- Na$_2$Si$_2$Se$_5$ (#63), point defect $\mathrm{V_{Si}}^{×}$ (site 1 of 2), 36-atom simulation cell: GGA-PBEsol calculated largest gap near E$_F$ 1.145 eV, calculated HOMO-LUMO energy gap ΔE$_{HL}$ 1.145 eV
- carbon (C), point defect $\mathrm{B_{C}}$ in a sheet, 1 in every 32 substituted: PW91 (remark: doubtful: the moment doesn't fit the electron count, so bands are partly filled on this k-mesh) calculated HOMO-LUMO energy gap ΔE$_{HL}$ 0.000 eV
- γ-TaNO(100), 12.4 Å thick layer: HSE06@PBE electron affinity (EA) 4.04 eV
- Sn$_2$S$_3$Se(110) (#44), 15.7 Å thick layer: PW91 electron affinity (EA) 5.21 eV
- hcp nickel(10-10), 12.7 Å thick layer: GGA-PBEsol total magnetic moment per atom 0.66 μ_B/atom
- orthorhombic barium bromide (#62), point defect $\mathrm{I_{Br}}$ (3-fold site), 1 in every 16 substituted: r²SCAN lattice parameter a 8.379 Å, lattice parameter b 5.005 Å, cell length c 9.997 Å, average nearest-neighbor distance at the 3-coordinate dopant site 3.558 Å, relative change in volume per atom 1.309 %
- Mg$_2$Zn$_3$O$_5$ (#44): MACE-MPA-0 (machine-learned potential) E$_{form}$ -2.05 eV/atom
- lutetium trifluoride (LuF$_3$) (#164), (10-10) surface plane, 16.5 Å thick layer: GGA-PBEsol (remark: doubtful) E$_{surf}$ 0.39 J/m²
- Ba$_2$HfZrO$_6$ (#225): GGA-PBE lattice parameter a 8.421 Å
- In (Im-3m), (001) surface, 9.3 Å film: r2SCAN+D4 E$_{surf}$ 0.49 J/m²; vs observed: In (I4/mmm): mean surface energy 0.6 J/m²
- HgTe (F-43m), (110) surface, 11.7 Å film: HSE calculated E$_g$^dir 0.903 eV; vs observed: bulk HgTe (F-43m): band gap 0 eV (a semimetal, at an unstated temperature)
- Co2NiSi6 (P-3m1), Fe substituting for Co, 12.5% Fe: GGA-PBEsol lattice parameter a 3.761 Å, cell length c 9.269 Å, average nearest-neighbor distance at the 8-coordinate dopant site 2.292 Å, relative change in volume per atom 0.156 %
- Chevrel-phase BaMo$_6$S$_8$, point defect $\mathrm{V_{S}}^{×}$ (4-fold site), 30-atom simulation cell: r²SCAN average nearest-neighbor outward relaxation at the defect site 0.075 Å, largest host-atom relaxation distance 0.169 Å
- hexagonal GST124 (#166), two-dimensional (2D) nanosheet, 2 monolayers: HSE calculated electronic band gap 0.62 eV
- SnSi$_2$C$_3$ (#8), point defect $\mathrm{P_{Si}}$ (site 1 of 4), 1 in every 8 substituted: MACE-MPA-0 (machine-learned potential) ΔE$_{sub}$ 1.43 eV
- In$_2$Al$_3$As$_3$P$_2$ (#44): GGA-PBEsol mass per unit volume 4.181 g/cm³, mean NN distance 2.440 Å, lattice parameter a 4.056 Å, lattice parameter b 20.39 Å, cell length c 5.737 Å, mean P–neighbor distance (4 nearest neighbors) 2.435 Å